Simulation summary

[r2SCAN] Zn2SnSiAs4 in I-42m, -0.8% biaxial strain in the (001) plane: lowest zone-center optical phonon frequency (negative if imaginary) = 70.94 cm⁻¹
[optB88-vdW] Li3NbSe2Te2 in Cmm2: computed band gap = 1.70 eV
[HISS] KNaSbH in P3m1, #156: C13 = 2.36 GPa, C33 = 25.96 GPa, C44 = 2.51 GPa, ν (Hill average) = 0.302, aggregate compressional wave velocity VP = 2.985 km s⁻¹, aggregate shear-wave velocity VS = 1.589 km s⁻¹
[MACE-MPA-0 (machine-learned potential)] α-Pt2Si (remark: doubtful): cell volume per atom = 15.6 A^3/atom [experiment: volume 15.49 Å³/atom (diffraction)]
[r2SCAN] ordered BaSrTiTe3.5Se0.5 in P1, #1, pressure: 2 GPa: computed Eg^dir = 1.286 eV
[HSE06] VP in Pnma, #62: cell volume per atom = 12.9 A^3/atom [experiment: VP (P63/mmc): volume 13.62 Å³/atom (diffraction)]
[r2SCAN] RbTaAs2 in I-42d, #122, constrained to the KTaAs2 lattice (remark: without LO-TO splitting): ω_max(Γ) = 312 cm⁻¹
[M06-SX] MgGa2Te4 in P-42m, #111: computed band gap = 1.61 eV
[r2SCAN+SOC] Cs2PdClBr3 in Amm2: directional harmonic mean hole mass ⟨1/mh*⟩⁻¹ = 3.341 m0
[PBEsol] TiTa2C3 in Immm, #71, constrained to the HfTa2C3 lattice: lowest zone-center optical phonon frequency (negative if imaginary) = 122.1 cm⁻¹
[PBEsol] ordered In0.5Al0.5P0.5Sb0.5 in P3m1, #156 (remark: without LO-TO splitting): ω_max(Γ) = 404 cm⁻¹
[PBEsol] MgIn2P2 in P63/mmc, #194: electronic density of states near the Fermi level (within about 0.2 eV) = 0.061 states/eV per atom, arithmetic mean of the Voigt and Reuss shear moduli = 32.91 GPa, Young's modulus E in the Hill approximation = 83.82 GPa, C11 = 111.2 GPa, C12 = 37.44 GPa, C13 = 32.81 GPa